evGW0@r2SCAN gives Mg₃CdHg₂Se₂Te₄ [P1] a calculated electronic band gap of 1.89 eV.
HSE06 hybrid DFT predicts that Ca₄Ga₂Al [R3̄m] has an E_form of -0.28 eV atom⁻¹.
r2SCAN+D3(BJ) predicts that Ag2CuAsSe4 [I-4] has an E_form of -0.11 eV atom⁻¹.
HSE06 hybrid DFT predicts that MnInAl [P4₂/mmc] (remark: not the ground state; doubtful) has an E_form of 0.09 eV atom⁻¹.
DFT-LDA gives BaCa₈As₆ [R3̄] (remark: doubtful: it includes the strain energy of another functional's geometry) an E_form of -1.19 eV atom⁻¹.
vdW-DF-C09 predicts that Ru₂Al₃ [I4/mmm] has a DOS within ~0.2 eV of EF of 0.285 states/eV per atom.
DFT (PBEsol) predicts that ScZrGa [P4/nmm] has a basal-plane ρλ of 14.82 10⁻¹⁶ Ω m², a ρλ along the c-axis of 45.22 10⁻¹⁶ Ω m², a Poisson's ratio (Hill) of 0.285, a longitudinal wave velocity of the polycrystalline aggregate of 5.135 km s⁻¹, a polycrystalline transverse sound velocity of 2.817 km s⁻¹ and a θD^el of 345.1 K.
DD-RSH-CAM predicts that CaPb₂SnTe₄ [P2/m] has a calculated minimum direct band gap of 0.744 eV.
PBEsol+U gives Ga₃VO₇ [R3m] a reciprocal of the direction-averaged inverse hole effective mass of 2.032 mₑ.
HSE06 hybrid DFT gives VO [P4/nmm] an atomic volume of 8.6 Å^3/atom. When VO (Fm-3m) is measured, the volume is 8.57 Å³/atom (diffraction).
PET-MAD-S 1.6 (machine-learned potential) predicts that chalcopyrite CuGaS₂ (remark: without LO-TO splitting) has an ω_max(Γ) of 347 cm⁻¹. In experiments on CuGaS2 (I-42d), the highest zone-centre phonon is 372 cm⁻¹ (chalcopyrite, Raman spectroscopy).
PET-OMat-S (machine-learned potential) predicts that Hf2ZrNbN4 [P4mm] has a bulk modulus K of 255 GPa.
HSE06 hybrid DFT gives MgCuP [P63mc] (remark: doubtful: it includes the strain energy of another functional's geometry) an E_form of -0.47 eV atom⁻¹.
DFT-LDA predicts that L12 Pd3Sn [Pm-3m] (remark: without LO-TO splitting) has an ω_max(Γ) of 213 cm⁻¹.
HSE06 hybrid DFT predicts that Pt₂B [Pnnm] has a bulk modulus K of 244 GPa.
MACE-MPA-0 (machine-learned potential) predicts that La₂AgCu [Amm2] has a polycrystalline shear modulus in the Voigt-Reuss-Hill approximation of 11.15 GPa, an isotropic Young's modulus in the Voigt–Reuss–Hill (VRH) scheme of 30.78 GPa, a Poisson's ratio (Hill) of 0.380, a longitudinal wave velocity of the polycrystalline aggregate of 2.893 km s⁻¹, a polycrystalline transverse sound velocity of 1.274 km s⁻¹ and a θD^el of 142.5 K.
r2SCAN meta-GGA gives PbB2GeO6 [R-3] (on the lattice of CaB2GeO6) a lowest zone-center optical phonon frequency (negative if imaginary) of 113.8 cm⁻¹.
r2SCAN meta-GGA predicts that CsAg₂ScP₂O₈ [P3̄m1] (on the lattice of CsK2ScP2O8) has a lowest zone-center optical phonon frequency (negative if imaginary) of -159.7 cm⁻¹.
r2SCAN+rVV10 predicts that WRuNi₂ [I4/mmm] has a DOS within ~0.2 eV of EF of 1.049 states/eV per atom and a ⟨vF⟩ of 2.526 10⁵ m/s.
CHGNet 0.3.0+D3(BJ) (machine-learned potential) gives ScAlN₂ [R3̄m] an atomic volume of 9.6 Å^3/atom.
PBEsol+DMFT predicts that MgRuO₄Cl [C2/m] has a largest persistent d-electron local moment in the paramagnet of 0.499 μ_B, a maximum equal-time d-shell moment of 1.707 μ_B and a quasi-particle mass in units of the bare band mass of 1.343.
WC gives Y3GeTe2 [P-3m1] a DOS within ~0.2 eV of EF of 0.329 states/eV per atom.
PET-OMAD-S (machine-learned potential) predicts that CdSbAs [P3m1] has a lowest zone-center optical phonon frequency (negative if imaginary) of 92.36 cm⁻¹.
r2SCAN meta-GGA gives HfNb₂N [P4/nmm] an atomic volume of 15.1 Å^3/atom.
DFT (PBEsol) predicts that InAl₃AsSb₃ [Amm2] has an E_form of -0.15 eV atom⁻¹.
PBEsol+DMFT predicts that LaAuPd₂ [R3m] (on the lattice of LaAuCu2) has a largest persistent d-electron local moment in the paramagnet of 0.023 μ_B, a maximum equal-time d-shell moment of 0.681 μ_B and a quasi-particle mass in units of the bare band mass of 1.016.
r2SCAN meta-GGA gives Gd₃CuO₆ [P1̄] a polycrystalline shear modulus in the Voigt-Reuss-Hill approximation of 58.97 GPa, an isotropic Young's modulus in the Voigt–Reuss–Hill (VRH) scheme of 154.9 GPa, a highest spin magnetic moment among all atomic sites of 6.913 μ_B, a Poisson's ratio (Hill) of 0.313, a longitudinal wave velocity of the polycrystalline aggregate of 5.255 km s⁻¹ and a polycrystalline transverse sound velocity of 2.742 km s⁻¹.
r2SCAN meta-GGA gives V₃WGa₂C₂ [P3m1] a bulk resistivity at room temperature of 22.1 μΩ cm.
rSCAN gives CaNi₂Al [R3̄m] (on the lattice of CaNi2Ga) a DOS within ~0.2 eV of EF of 0.573 states/eV per atom and a ⟨vF⟩ of 4.814 10⁵ m/s.
r2SCAN+SOC predicts that CdSn₃S₄ [P4/mmm] has a calculated electronic band gap of 0.00 eV.
HSE06 hybrid DFT predicts that BaSnF4 [Amm2] (on the lattice of BaGeF4) has a calculated minimum direct band gap of 5.407 eV.
r2SCAN+D3(BJ) predicts that Ba2LaTaSe6 [R-3] (remark: without LO-TO splitting) has an ω_max(Γ) of 255 cm⁻¹.